α-SnO (P4/nmm)
functional: DFT-LDA
average volume per atom: 16.5 Å³ per atom
experimental value: volume 17.48 Å³/atom (diffraction)

Y₂O₃ (P-42₁c)
functional: HSE06@PBE
computed minimum direct band gap: 5.032 eV
experimental value: Y2O3 (Ia-3): band gap 5.6 eV (approximate)

GeSiC (P3m1), neutral C-on-Ge antisite (next to 4 C), periodic cell with 24 atoms
functional: rVV10
D(E) averaged from about 0.4 eV below to about 0.4 eV above EF: 0.217 states/eV per atom

Si₂CGe (P6₃mc), substitutional B impurity at the C site, site fraction 1/8
functional: PET-OMAD-S (machine-learned potential)
substitution energy: -0.97 eV

TaMoN₂ (P-3m1)
functional: PET-OMat-S (machine-learned potential)
bulk modulus K: 341 GPa

YCuAs₂ (P4/nmm), substitutional P impurity at the As site (4-fold site), site fraction 1/16
functional: DFT-LDA
D(E) averaged from about 0.4 eV below to about 0.4 eV above EF: 0.244 states/eV per atom

Lu4AlNbO10 (Cc)
functional: hybrid DFT (HSE06)
computed widest gap in the density of states around EF: 5.073 eV
computed E_LUMO − E_HOMO: 5.073 eV

CuGaPCl (R3m)
functional: DFT (PBE)
direction-averaged hole mass mh (harmonic mean): 0.356 mₑ
arithmetic mean of the Voigt and Reuss shear moduli: 28.25 GPa
E_Hill: 72.23 GPa
single-crystal elastic constant C11: 110.0 GPa
single-crystal elastic constant C12: 36.33 GPa

Ta₂TiC₃ (0 0 1) (Immm), 18.8 Å thick
functional: DFT (PBEsol)
D(E) averaged from about 0.2 eV below to about 0.2 eV above EF: 0.332 states/eV per atom

Sn₂SiGe₃N₈ (Pm)
functional: DFT (PBEsol)
average distance from Si to its 4 nearest neighbors: 1.774 Å
average distance from Sn to its 4 nearest neighbors: 2.019 Å

Na₂Cd₃Se₄ (P-43m)
functional: DFT-LDA
remark: doubtful: it includes the strain energy of another functional's geometry
heat of formation: -0.68 eV per atom

HfZrO₄ (0 1 0) (Pmmn), 5.3 Å thick
functional: PBE0@PBE
conduction band minimum below the vacuum level: 1.08 eV

SnGeO4 (P2/c), (001) surface, 10.1 Å film
functional: hybrid DFT (HSE06)
conduction band minimum below the vacuum level: 6.38 eV

W2C (Pbcn), (001) surface, 7.8 Å film
functional: AM05
E_vac − EF: 3.44 eV
experimental value: W2C (phase not stated): work function 4.58 eV (thermionic emission)

Ca₂MgCdN₂I₂ (Cmm2), neutral Mg-on-Cd antisite, 32-atom simulation cell, with respect to the elemental phases
functional: PET-MAD-S 1.6 (machine-learned potential)
ΔEf: -1.31 eV

NbMoCN (11-20) (P6₃mc), 7.3 Å thick
functional: PET-MAD-S 1.6 (machine-learned potential)
γ_surf: 2.91 J/m²

BeZnO₂ (1 1 0) (I-42d), 7.6 Å thick
functional: PET-OMAD-S (machine-learned potential)
γ_surf: 1.26 J/m²

TaNbO₅ (1 0 0) (Pmn2₁), 7.7 Å thick
functional: DFT (PBE)
γ_surf: 0.59 J/m²

WMoS₄ (Cm), 2D sheet, 1 layer thick
functional: HSE06@PBE
conduction band minimum below the vacuum level: 3.69 eV

Sc₃In₂N₅ (R-3m)
functional: SevenNet-0 (machine-learned potential)
bulk modulus K: 178 GPa

low cristobalite (SiO₂), (0 0 1) surface, 8.8 Å thick
functional: DFT (PBE)
conduction band minimum below the vacuum level: 4.50 eV
experimental value: SiO2 (phase not stated): electron affinity 0.9 eV

calcite-type ZnCO₃
functional: DFT (r2SCAN)
static dielectric constant κ: 9.7
experimental value: static permittivity 9.5 (smithsonite)

InBN2 (Cm)
functional: DFT (PBE)
heat of formation: 0.10 eV per atom

ThCr2Si2-type LaCo₂P₂ (I4/mmm)
functional: DFT (PBEsol)
cell length a: 3.736 Å
lattice parameter c: 11.08 Å
density: 6.844 g/cc
average nearest-neighbor distance: 2.377 Å
shortest nearest-neighbor distance: 2.198 Å
experimental value: a = 3.815, c = 11.04 Å

TiSiO₄ (P321), substitutional N impurity at the O site (next to 1 Si and 1 Ti), N doping level: 12.5%
functional: PBE+U
total spin magnetic moment of the cell: 1 μB
largest on-site spin moment: 0.375 μB

MgCuO2 (Amm2)
functional: MACE-MPA-0 (machine-learned potential)
highest Gamma-point phonon wavenumber of the calculated cell: 495.9 1/cm

TaNb₂WO₈ (P-1)
functional: DFT (PBEsol)
remark: doubtful: the cell and its end members may not have kept one structure
mixing energy relative to Nb₃WO₈ and Ta₃WO₈ in the C2/m structure: -0.842 meV atom⁻¹

Cd2SSe (P3m1), (11-20) surface, 8.6 Å film
functional: revPBE+D3(BJ)
remark: doubtful: it includes the strain energy of another functional's geometry
γ_surf: 0.51 J/m²

GeSb₂Te₄ (R3m), 2D sheet, 1 layer thick
functional: DFT-LDA
remark: doubtful
ionization energy: 5.36 eV

B20-type MnGe (0 0 1), 9.5 Å thick
functional: DFT (PBE)
D(E) averaged from about 0.2 eV below to about 0.2 eV above EF: 0.693 states/eV per atom
near-EF spin polarization: -7.98 %
largest on-site spin moment: 2.961 μB

MoSTe, 2D sheet
functional: hybrid DFT (HSE06)
remark: doubtful
conduction band minimum below the vacuum level: 3.84 eV

MgZn₃O₄ (Amm2), neutral vacant Zn site (site 1 of 2), periodic cell with 32 atoms
functional: DFT (PBEsol)
remark: doubtful: the moment doesn't fit the electron count, so bands are partly filled on this k-mesh
total spin magnetic moment of the cell: 1.882 μB
largest on-site spin moment: 0.284 μB